Computed values

Compound; Symmetry; Case; experimental value; Theory; Cell volume per atom [Å³/atom]
InAl₂As₂P; P3m1; -; -; MS2; 23.7
CoNbVO₆; P1; -; -; HSE; 12.2
GaN; R3m; -0.8% biaxial strain in the (0001) plane; unstrained GaN (P63mc): volume = 11.52 Å³/atom (diffraction); GFN1-xTB (tight binding); 12.8
B3N2P; Imm2; -1% biaxial strain in the (100) plane; -; GFN1-xTB (tight binding); 7.7